DFT results

Compound, Space group, Case, observed, Method, Remark, Result
AlB2-type CrB2, P6/mmm, -, c = 3.071 Å (hexagonal), PBEsol, doubtful, cell length c 2.932 angstrom
V6Ga2C, I4/mmm, -, -, r2SCAN, -, cell length c 6.943 angstrom; density ρ 6.610 g/cc; ⟨dNN⟩ 2.156 angstrom; shortest C nearest-neighbour distance 1.971 angstrom; maximum first-shell bond length around carbon 2.036 angstrom
OsTlBr6, R-3m, -0.75% uniaxial strain along [11-20], -, r2SCAN, -, cell length c 8.528 angstrom; density ρ 5.646 g/cc; ⟨dNN⟩ 2.591 angstrom; shortest Br nearest-neighbour distance 2.465 angstrom; maximum first-shell bond length around bromine 2.467 angstrom
Ti2Co3Zn, R-3m, -, -, PBEsol, doubtful, cell length c 11.27 angstrom
ZnSnSSe, P6_3mc, -, -, r2SCAN+rVV10, doubtful: two programs disagree under rev-vdW-DF2, cell length c 15.67 angstrom
CuGa2SbS2, I-4m2, -, -, r2SCAN, doubtful, cell length c 16.46 angstrom
Ta2WMoSe8, P-6m2, -0.8% uniaxial strain along [11-20], -, r2SCAN+D3(BJ), -, cell length c 25.94 angstrom; density ρ 8.302 g/cc; ⟨dNN⟩ 2.556 angstrom; shortest Ta nearest-neighbour distance 2.572 angstrom; maximum first-shell bond length around tantalum 2.579 angstrom; mean transverse strain ε_trans 0.153 %
Li2HPS4, P1, -3% uniaxial strain along [100], -, HSE06, -, cell length c 6.434 angstrom; density ρ 1.900 g/cc; ⟨dNN⟩ 1.945 angstrom; mean transverse strain ε_trans 1.260 %
strontium metatantalate, P-31m, -1.2% biaxial strain in the (10-10) plane, -, HSE06, -, cell length c 5.280 angstrom; density ρ 7.045 g/cc; ⟨dNN⟩ 2.040 angstrom; shortest O nearest-neighbour distance 1.977 angstrom; maximum first-shell bond length around oxygen 1.985 angstrom; strain along the (10-10) plane normal 0.872 %
MgAl2Se4, P-42m, P222 order, -, HSE06, -, cell length c 5.454 angstrom; density ρ 3.700 g/cc; ⟨dNN⟩ 2.431 angstrom
L11 PtCu, -, -1.5% uniaxial strain along [11-20], "unstrained PtCu (L1_1 (rhombohedral, ordered), R-3m): a = 2.7, c = 12.9 Å; unstrained PtCu (hongshiite, R-3m): density 15.75 g/cm³", r2SCAN, -, cell length c 12.86 angstrom; density ρ 15.82 g/cc; ⟨dNN⟩ 2.651 angstrom; shortest Cu nearest-neighbour distance 2.651 angstrom; maximum first-shell bond length around copper 2.717 angstrom; mean transverse strain ε_trans 0.466 %
MnPd, P4/mmm, +1% biaxial strain in the (001) plane, "unstrained MnPd (P4/mmm): a = 2.877, c = 3.585 Å (diffraction)", PBEsol, not the ground state; doubtful, cell length c 3.347 angstrom